formula; space group; observed; functional; remark; result
SrZn(CO3)2; R-3; -; HSE06 hybrid DFT; -; "computed min. direct gap 6.80 eV; computed E_gap with SO coupling 6.09 eV"
Cs3AuPb4; Pmmn; -; HSEsol; -; "computed min. direct gap 1.10 eV; computed E_gap with SO coupling 0.85 eV; crystallographic density Dx 6.76 g/cc; energy above the convex hull of competing phases -31 meV per atom"
rhombohedral indium sesquioxide; -; In2O3 (Ia-3): optical gap = 3.7 eV (roughly, the onset of strong absorption, above a weak onset, at an unstated temperature); HSE06 hybrid DFT; -; computed min. direct gap 2.74 eV
Ca5(BO3)3Br; C222_1; -; PBE0; -; "computed min. direct gap 6.78 eV; crystallographic density Dx 3.23 g/cc; energy above the convex hull of competing phases 38 meV per atom"
Sr2Te3; P-1; -; HSE06 hybrid DFT; -; computed min. direct gap 1.34 eV
GeV4Se4S4; F-43m; -; HSE06 hybrid DFT; -; computed min. direct gap 0.74 eV
RbNa2BO3; Pmmn; -; HSE06 hybrid DFT; -; computed min. direct gap 5.11 eV
RbNaS; P4/nmm; -; HSE06 hybrid DFT; -; "computed min. direct gap 3.45 eV; computed E_gap with SO coupling 3.34 eV"
OsGe; P2_13; -; HSE06 hybrid DFT; -; computed min. direct gap 0.99 eV
SbAsTeSe2; R3m; -; HSE06 hybrid DFT; -; "computed min. direct gap 0.48 eV; computed E_gap with SO coupling 0.32 eV"
K2SnAs2S6; P-3; -; HSE06 hybrid DFT; -; computed min. direct gap 2.24 eV
CuMnTeO6; P42nm; -; HSE06 hybrid DFT; -; computed min. direct gap 1.46 eV
Ba4Sr2Y3Sb3O18; P1; -; HSE06 hybrid DFT; -; computed min. direct gap 5.66 eV
LiBeSb; P6_3mc; -; HSE06 hybrid DFT; -; computed min. direct gap 1.77 eV
Cu2ZnSnTe2Se2; C2; -; HSEsol; -; "computed min. direct gap 0.66 eV; computed E_gap with SO coupling 0.50 eV; crystallographic density Dx 5.98 g/cc; energy above the convex hull of competing phases 20 meV per atom"
NaScSe2; R-3m; -; HSE06 hybrid DFT; -; computed min. direct gap 3.05 eV
lead monoxide (PbO); P4/nmm; smallest direct gap = 2.84 eV (300 K, optical absorption), density = 9350 kg/m³ (red, 298 K); r²SCANh; -; "computed min. direct gap 3.07 eV; crystallographic density Dx 8.74 g/cc"
Ba2VO4; P2_1/c; -; HSE06 hybrid DFT; -; computed min. direct gap 2.61 eV
LaAgZnAs2; P3m1; -; HSE06 hybrid DFT; -; computed min. direct gap 0.79 eV
Tb2Zr2O7; Fd-3m; -; HSE06 hybrid DFT; 4f levels left out; computed min. direct gap 4.48 eV
FeS2Cl5; P1; -; HSE06 hybrid DFT; -; computed min. direct gap 3.06 eV
ZrNBr; R-3m; -; HSE06 hybrid DFT; -; "computed min. direct gap 3.06 eV; computed E_gap with SO coupling 2.34 eV"
CrTi2O5; C2/c; -; HSE06 hybrid DFT; -; "computed min. direct gap 1.63 eV; crystallographic density Dx 4.53 g/cc; energy above the convex hull of competing phases 6 meV per atom"
Rb2LiPS4; Fddd; -; HSE06 hybrid DFT; -; computed min. direct gap 3.98 eV